{"formula": "niobium tetrabromide", "sg": "Fdd2", "xc": "HSE", "calculated energy gap [eV]": 1.07}
{"formula": "AgTaWO6", "sg": "R3", "xc": "r²SCAN", "calculated energy gap [eV]": 2.13}
{"formula": "BiCsNa₂", "sg": "Pmmn", "xc": "r²SCAN+rVV10", "calculated energy gap [eV]": 0.42}
{"formula": "Mn₄Ni₃Pd₅", "sg": "Pmmm", "xc": "GGA-PBE", "calculated energy gap [eV]": 0.00}
{"formula": "Eu₂F₃H", "sg": "Pmn2₁", "xc": "r²SCAN", "calculated energy gap [eV]": 1.22}
{"formula": "Ag₂Ba₃O₅", "sg": "Immm", "xc": "r²SCAN", "calculated energy gap [eV]": 0.00}
{"formula": "MgAl2S4", "sg": "I-4", "xc": "DD-RSH-CAM", "calculated energy gap [eV]": 5.37, "experiment": "MgAl2S4 (Pnma): band gap 4.14 eV (single crystal, 300 K, optical energy gap)"}
{"formula": "NaBaBO3", "sg": "C2/m", "xc": "HSE", "calculated energy gap [eV]": 5.48}
{"formula": "α-lead fluoride", "sg": "Pnma", "xc": "HSE", "calculated energy gap [eV]": 5.55, "experiment": "PbF2 (Fm-3m): band gap 5.84 eV (298 K, reflectance)"}
{"formula": "Pm2Y2S3F2", "sg": "R-3m", "xc": "r²SCAN+rVV10", "remark": "4f levels left out", "calculated energy gap [eV]": 0.00}
{"formula": "C₄FeN₄Sr", "sg": "C2/m", "xc": "r²SCAN", "calculated energy gap [eV]": 1.54}
{"formula": "InLiMg₂Te₄", "sg": "I4̄", "xc": "HSEsol", "calculated energy gap [eV]": 2.40}
{"formula": "CsMn₃O₆", "sg": "C2/m", "xc": "r²SCAN+U+rVV10", "calculated energy gap [eV]": 0.97}
{"formula": "Br₆Cs₂CuIn", "sg": "I4/mmm", "xc": "HSEsol", "calculated energy gap [eV]": 1.29}
{"formula": "GeO₆SiTi", "sg": "P1", "xc": "HSE", "calculated energy gap [eV]": 6.24}
{"formula": "cubic lead titanate", "xc": "r²SCANh", "calculated energy gap [eV]": 2.60}